Calculated properties

## BiSI (I4<sub>1</sub>md, tetragonal)
r2SCAN+rVV10 results
mean atomic volume: 34.0 Å³ per atom
experiment: BiSI (Pnma): volume = 29.62 Å³/atom (diffraction)

## Ca<sub>3</sub>(CO<sub>2</sub>)(SO<sub>4</sub>)<sub>3</sub> (C222, orthorhombic)
r²SCAN results
formation enthalpy: -2.22 eV/atom

## CaAgN (P4/mmm, tetragonal)
r²SCAN results
formation enthalpy: -0.36 eV/atom

## Ta<sub>5</sub>NbCN<sub>2</sub> (Cm, monoclinic)
r²SCAN results
formation enthalpy: -0.91 eV/atom

## BaBOF<sub>3</sub> (Ama2, orthorhombic)
r²SCAN results
formation enthalpy: -3.53 eV/atom

## KPt<sub>2</sub>Se<sub>3</sub> (R-3m, rhombohedral)
rev-vdW-DF2 results
density: 7.29 g/cm^3
E<sub>compound</sub> − E<sub>competing</sub> phases: -28 meV per atom

## Sr2MnFeO6 (Fm-3m)
r2SCAN+U results
density: 5.57 g/cm^3
DOS(E<sub>F</sub>): 0.313 per eV per atom

## Cu<sub>2</sub>GaTe<sub>3</sub> (Cc, monoclinic)
r2SCAN+rVV10 results
density: 6.16 g/cm^3
E<sub>compound</sub> − E<sub>competing</sub> phases: -3 meV per atom
cohesion energy: 3.37 eV/atom
DOS(E<sub>F</sub>): 0.40 per eV per atom

## Na<sub>3</sub>Si<sub>5</sub>B<sub>3</sub>O<sub>16</sub> (P6<sub>3</sub>, hexagonal)
DD-r2SCANH results
calculated E<sub>gap</sub>: 9.86 eV

## cubic Laves phase TiBe<sub>2</sub>
r²SCAN results
calculated E<sub>gap</sub>: 0.00 eV
experiment: band gap = 0 eV (a metal, no gap)

## CuScW<sub>2</sub>O<sub>8</sub> (C2/m, monoclinic)
HSE06 results
calculated E<sub>gap</sub>: 3.97 eV

## Ca3Fe5O11 (Pm)
r2SCAN+U results
remark: the magnetic order is undecided
maximum local magnetic moment: 3.89 μB
volume magnetization μ<sub>0M</sub>: 0.23 T
lowest energy among non-FM spin configurations, referenced to FM: -68 meV per magnetic atom

## RbLuHf<sub>2</sub>O<sub>6</sub> (P-3m1, trigonal)
HSE06 results
calculated E<sub>gap</sub>: 5.36 eV

## Na3W4O13 (I4/mmm), no spin
r2SCAN+U results
mean atomic volume: 12.1 Å³ per atom

## KAuO<sub>2</sub> (Cmce, orthorhombic)
r2SCANh results
calculated E<sub>gap</sub>: 2.98 eV

## MgGa<sub>2</sub>As<sub>2</sub> (R-3m, rhombohedral)
r2SCAN+rVV10 results
formation enthalpy: -0.42 eV/atom

## PbF<sub>3</sub> (R-3, rhombohedral)
r²SCAN results
calculated direct gap E<sub>g</sub>^dir: 4.14 eV

## MnCrTe<sub>2</sub>I (Pnma, orthorhombic)
r²SCAN results
maximum local magnetic moment: 4.47 μB
volume magnetization μ<sub>0M</sub>: 0.65 T
lowest energy among non-FM spin configurations, referenced to FM: 32 meV per magnetic atom

## CoThS<sub>3</sub> (Cmcm, orthorhombic)
r²SCAN results
magnetization M: 0.00 μ_B/atom

## titanite-type MnSi<sub>2</sub>O<sub>5</sub>
r2SCAN+U results
mean atomic volume: 9.7 Å³ per atom

## SrHf2Se4 (Cmcm)
HSE06 results
calculated E<sub>gap</sub>: 0.00 eV

## GaGeI<sub>3</sub>Br<sub>2</sub> (P-1, triclinic)
r2SCAN+D4 results
mean atomic volume: 37.5 Å³ per atom

## CaAgBi (P63mc)
PBE results
magnetization M: 0.00 μ_B/atom

## K<sub>2</sub>LiCoH<sub>6</sub> (Fm-3m, cubic)
HSE06 results
formation enthalpy: -0.26 eV/atom

## Na<sub>2</sub>Ni<sub>2</sub>SnO<sub>6</sub> (C2, monoclinic)
r²SCAN results
maximum local magnetic moment: 1.61 μB
volume magnetization μ<sub>0M</sub>: 0.00 T
lowest energy among non-FM spin configurations, referenced to FM: -2 meV per magnetic atom

## RbTlS (F-43m, cubic)
r2SCAN+rVV10 results
calculated direct gap E<sub>g</sub>^dir: 1.75 eV

## KSb<sub>4</sub>F<sub>13</sub> (I-4, tetragonal)
r²SCAN results
magnetization M: 0.00 μ_B/atom

## CsCu<sub>2</sub>NbS<sub>4</sub> (Ama2, orthorhombic)
PBE results
magnetization M: 0.00 μ_B/atom

## NiCuZn<sub>2</sub> (Fm-3m, cubic)
r²SCAN results
magnetization M: 0.00 μ_B/atom

## CsGaSnTe<sub>4</sub> (P2, monoclinic)
r2SCAN+rVV10 results
density: 4.73 g/cm^3
E<sub>compound</sub> − E<sub>competing</sub> phases: 85 meV per atom
cohesion energy: 2.98 eV/atom

## ordered ZrI<sub>1.5</sub>Br<sub>1.5</sub> (P-62m, hexagonal), nonmagnetic calculation
HSEsol results
calculated direct gap E<sub>g</sub>^dir: 1.17 eV
density: 4.43 g/cm^3

## CsAg2PS4 (I-42m)
r2SCAN+rVV10 results
mean atomic volume: 23.9 Å³ per atom